Simulation summary

compound & space group & system & experiment & method & volume [Å^3/atom] \\
\hline
ZrSi₂N₄ & #6 & - & - & GFN1-xTB (tight binding) & 13 \\
In₂AuCl₃ & #164 & external pressure of 3 GPa & - & PBEsol & 24 \\
cubic BaSnO3 & Pm-3m & - & volume 13.87 Å³/atom (diffraction) & PBE & 15 \\
CrFeNi2 & Pmmm & +1.6% biaxial strain in the (001) plane & - & SevenNet-l3i5 (machine-learned potential) & 11 \\